Simulation summary

Mn2TaSe6 (P-31m), neutral Ta vacancy, Ta-rich / r²SCAN / ΔE_f: 4.60 eV
CuAu-I GaAlAs2 / r²SCAN / ε_∞ (r2SCAN): 9.72
lithium gallium oxide (No. 33) / r²SCAN / cell volume per atom: 10.7 Å³/atom; vs expt.: volume = 10.75 Å³/atom (diffraction)
AlVW2O8 (No. 13) / r2SCAN+U / cell volume per atom: 10.3 Å³/atom
HfTi2AlN (No. 63) / r²SCAN / G-modulus: 115 GPa / modulus of elasticity: 276 GPa
Ti3Mn2Rh (P-3m1), (11-20) surface, slab: large / BEEF-vdW, on RPBE's structures / O adsorption energy (BEEF-vdW): -2.70 eV
(411)-oriented V5Ge3 surface (No. 140) / r2SCAN+rVV10 / WF: 4.34 eV
(102)-oriented Zr2O surface (No. 60) / r²SCAN / WF: 3.56 eV